intermetallic TaFe<sub>4</sub>Cd (space group No. 216) by DFT-HSE06 => density of states within about 0.4 eV of the Fermi level 0.542 states/eV per atom, spin polarisation near the Fermi level -39.87 %, largest spin moment on one atom 2.783 μB
Sc2HfGa (space group P4/mmm), (110) surface, 9.0 Å film by PBEsol+SOC => work function 3.74 eV
Cr2Ir3Rh9Pd2 (space group Fmm2) by DFT-PBEsol => formation energy -0.05 eV/atom
intermetallic Pt<sub>2</sub>Ag(100) surface (space group No. 11), film 8.1 angstroms in thickness by DFT-PBEsol => surface energy 1.57 J/m2
intermetallic AuGa (space group No. 62) by DFT-r2SCAN => lattice constant a 6.088 Å, lattice constant b 3.665 Å, lattice constant c 6.361 Å, density 12.48 g/cm³, mean distance to the nearest neighbour 2.601 Å, shortest distance between two atoms 2.601 Å; vs measured: a = 6.267, b = 3.421, c = 6.397 Å (diffraction, on the paper's own axes)
C54 TiSi2 (space group Fddd), (110) surface, 4.1 Å film by rMS-RPBEl => work function 3.59 eV; vs measured: TiSi2 (Fddd): work function 3.95 eV
intermetallic YAu<sub>3</sub>Ga<sub>2</sub>(100) surface (space group No. 12), film 15.2 angstroms in thickness by DFT-HSE06 (remark: doubtful: it includes the strain energy of another functional's geometry) => surface energy 1.07 J/m2
zirconium platinum silicide Zr<sub>2</sub>Pt<sub>3</sub>Si<sub>4</sub> (space group No. 64), (110)-oriented surface, film 5.1 angstroms in thickness by DFT-PBEsol => density of states within about 0.2 eV of the Fermi level 0.507 states/eV per atom
SrPtAl2 (space group R-3m) by DFT-r2SCAN => theoretical band gap 0.00 eV
europium nickel silicide EuNiSi<sub>2</sub> (space group No. 63), (001)-oriented surface, film 8.0 angstroms in thickness by DFT-PBEsol (remark: not the ground state) => surface energy 1.49 J/m2
As<sub>2</sub>CuSe (space group No. 156), two-dimensional (2D) nanosheet, 1 layer thick by DFT (LDA) => cleavage energy 0.78 J/m2
Mg2IrSi2 (space group P4/mbm), (100) surface, 12.4 Å film by DFT-PBEsol => density of states within about 0.2 eV of the Fermi level 0.436 states/eV per atom
MgPb<sub>2</sub>S<sub>2</sub>Se (space group No. 156) by DFT-HSE06 => formation energy -0.83 eV/atom
SbSeO (space group C2), sheet, 2 layers by r²SCAN+D3(BJ) => mean electron effective mass 0.67 m_e
BTeZr<sub>2</sub> (space group No. 194), neutral vacancy on the B sublattice, 32-atom supercell, referenced to the pure elements by DFT-PBEsol => formation energy 1.81 eV
barium tin nitride Ba<sub>3</sub>SnN (space group No. 194) by DFT-r2SCAN => density of states within about 0.2 eV of the Fermi level 0.940 states/eV per atom